Calculated properties

## ordered Sn1.5Ge0.5C [P6_3mc]
PBEsol results
near-Fermi-level density of states (DOS, window half-width ≈ 0.4 eV): 0.196 states/eV per atom

## zinc-blende cadmium sulfide
r²SCAN+rVV10 results
remark: doubtful: it includes the strain energy of another functional's geometry
E_form: -0.8 eV/atom
experiment: formation enthalpy -148 kJ/mol (give or take 0.022, at 298 K, by oxide melt solution calorimetry)

## tetragonal ruthenium sesquisilicide [P-4c2]
PBEsol results
D_calc: 6.993 g/cm^3
mean NN distance: 2.319 Å
lattice parameter a: 5.547 Å
c lattice constant: 8.842 Å
average Si-site bond length (first coordination sphere): 2.400 Å
experiment: density 6.96 g/cm³ (tetragonal, 300 K), a = 5.52 Å (tetragonal)

## Mg2ZrTiO6 [P4/mmm]
MACE-MPA-0 (machine-learned potential) results
cell volume per atom: 13 Å³/atom

## B-niobium pentoxide [C2/c], uniaxial strain ε = +2% along [010]
HSE06@PBE results
computed direct band gap: 4.628 eV
experiment: unstrained Nb2O5 (orthorhombic T-phase, Pbam): band gap 3.42 eV (powder, UV-vis spectroscopy)

## Li2NbBiO6 [R3], ordering with R3 symmetry, 70% of pairs unlike
PET-OMAD-S (machine-learned potential) results
cell volume per atom: 12 Å³/atom

## lithium indium diselenide [P-4m2]
PBEsol results
cell volume per atom: 26 Å³/atom

## SiO2 [I-4], +1.5% biaxial strain in the (110) plane
PBE results
computed energy band gap: 5.5 eV
experiment: unstrained SiO2 (phase not stated): band gap 9.0 eV (indirect)

## YSc3InN5 [Cm], +3.6% uniaxial strain along [010]
PET-OMat-S+D3(BJ) (machine-learned potential) results
strain energy per atom: 14.86 meV/atom
uniaxial normal stress (compression negative): 10.66 GPa

## Co2PdNi2 [R-3m], -1% biaxial strain parallel to (0001)
EAM (force field) results
strain energy per atom: 2.521 meV/atom
half-trace of the in-plane stress tensor (compression negative): -3.478 GPa

## zinc germanium nitride [R3m], under 2.5 GPa pressure
PBEsol results
lowest Γ-point phonon frequency excluding acoustic modes (imaginary reported as negative): 118.1 cm⁻¹

## γ-TiCu [P4/nmm], -2% uniaxial strain along [001]
PET-OMAD-S (machine-learned potential) results
cell volume per atom: 14 Å³/atom
experiment: unstrained TiCu (P4/nmm): volume 14.22 Å³/atom (diffraction)